We ran r2SCAN meta-GGA on hexagonal-diamond Ge in P6<sub>3</sub>/mmc, No. 194 (-1.5% axial strain in the [11-20] direction) (remark: without LO-TO splitting) and found that its highest-frequency Γ mode without LO–TO splitting is 304 cm⁻¹. Experimentally, unstrained Ge (4-layer polytype, P63/mmc) has a highest zone-centre phonon of 299 cm⁻¹ (powder, Raman).
We ran DFT (PBE) on Cu6SbAsS8 in Pm (+2.4% biaxial strain in the (100) plane, other dimensions held) and found that its calculated E<sub>g</sub> is 0.00 eV.
We ran r2SCAN meta-GGA on WZr<sub>2</sub>SiO<sub>8</sub> in R3m, No. 160 (+2.25% strain along [0001], no Poisson relaxation) and found that its elastic strain energy is 5.624 meV atom⁻¹ and its applied uniaxial stress (σ > 0 for tension) is 3.316 GPa.
When Bi<sub>2</sub>YO<sub>4</sub>Cl in P4/mmm, No. 123 (+2.25% (110) biaxial strain, out-of-plane dimension fixed) is calculated with DFT (PBEsol), the calculated E<sub>g</sub> is 1.29 eV. In experiments on unstrained Bi2YO4Cl (P4/mmm), the band gap is 2.5 eV (powder, diffuse reflectance).
When half-Heusler TiCoSb in F-43m (+2.4% biaxial strain in the (111) plane, other dimensions held) is calculated with WC, the calculated E<sub>g</sub> is 0.91 eV.
When Co<sub>8</sub>Si<sub>3</sub>Ge in Pm, No. 6 (ferromagnetic order) is calculated with DFT (PBEsol), the cell volume per atom is 10.5 Å³/atom.
We ran PET-OMat-S (machine-learned potential) on FeCoPtNi in Pmmm (remark: without LO-TO splitting) and found that its highest-frequency Γ mode without LO–TO splitting is 239 cm⁻¹.
When PdCuNiSn in F-43m (at 5 GPa) is calculated with DFT (PBE), the calculated E<sub>g</sub> is 0.00 eV.
When Zr<sub>2</sub>Pb<sub>3</sub>O<sub>7</sub> in I4/mmm, No. 139 is calculated with DFT (PBE) (remark: doubtful: it includes the strain energy of another functional's geometry), the formation energy is -2.19 eV/atom.
When TaRuBa<sub>2</sub>O<sub>6</sub> in P4/mmm, No. 123 is calculated with DFT (PBEsol), the density of states within about 0.2 eV of the Fermi energy is 0.306 states/eV per atom, the spin polarization around the Fermi energy is -27.22 % and the largest single-site spin moment (m<sub>max</sub>) is 0.712 μ_B.
We ran B3LYP on SiGeO4 in P21 and found that its calculated minimum direct band gap is 6.679 eV.
We ran PET-OMAD-S (machine-learned potential) on SbGa2P2As in Imm2 (-3% biaxial strain in the (100) plane, other dimensions held) and found that its elastic strain energy is 19.29 meV atom⁻¹ and its mean in-plane stress σ<sub>∥</sub> (positive = tensile) is -5.059 GPa.
We ran SevenNet-l3i5 (machine-learned potential) on SnPb<sub>3</sub> in R3m, No. 160 and found that its cell volume per atom is 42.6 Å³/atom.
When ReMoO6 in Amm2 is calculated with rev-vdW-DF2, the cell volume per atom is 12.5 Å³/atom.
When TaLaZn<sub>2</sub>N<sub>4</sub> in I-4m2, No. 119 is calculated with PET-OMat-S (machine-learned potential), the min. optical phonon freq. at Γ (imag. as negative) is -202.4 cm⁻¹.
When Ta<sub>3</sub>Zr<sub>2</sub>N<sub>5</sub> in R-3m, No. 166 is calculated with r²SCAN+SOC (remark: doubtful: it includes the strain energy of another functional's geometry), the formation energy is -1.35 eV/atom.